Calculated properties

According to DFT (LDA), CdO (Fm-3m, #225) has a cell volume per atom of 12.4 Å³/atom. When it is measured, the volume is 12.95 Å³/atom (diffraction).
At the rev-vdW-DF2 level, SnGeSb2S5 (R3m, #160) shows a cell volume per atom of 24.0 Å³/atom.
According to PBE+U, VNiNa2F7 (Imma, #74) has a cell volume per atom of 13.2 Å³/atom.
According to DFT (r2SCAN), AlBN2 (R3m, #160) has a cell volume per atom of 8.2 Å³/atom.
According to MACE-MPA-0 (machine-learned potential), Hf4S7Se (R3m) has a cell volume per atom of 23.7 Å³/atom.
At the optB88-vdW level, TiLa2Ca (P-3m1, #164) shows a cell volume per atom of 33.1 Å³/atom.
At the DFT (PBE) level, ZnBa2Sb2 (Ibam, #72) shows a cell volume per atom of 36.0 Å³/atom. Measurements on it find a volume of 35.37 Å³/atom (200 K, diffraction).
At the DFT (PBEsol) level, NiSe (P4_2/mmc, #131) (under uniaxial strain of -3% in the [001] direction) shows a cell volume per atom of 18.2 Å³/atom. In the lab, unstrained NiSe (P63/mmc) shows a volume of 15.55 Å³/atom (diffraction).
According to DFT (PBEsol), Co3NiSiPb (P3m1, #156) has a cell volume per atom of 12.8 Å³/atom.
According to PET-OMat-S (machine-learned potential), Ni3PtFe2Mn2 (Amm2, #38) (under uniaxial strain of +0.5% in the [100] direction) has a cell volume per atom of 12.5 Å³/atom.
According to DFT (PBE), Pb3SnGe4 (P-43m, #215) has a cell volume per atom of 32.6 Å³/atom.
At the GFN1-xTB (tight binding) level, ordered Hf0.2Ti0.8N (I4/m, #87) (under uniaxial strain of +3% in the [001] direction) shows a cell volume per atom of 9.4 Å³/atom.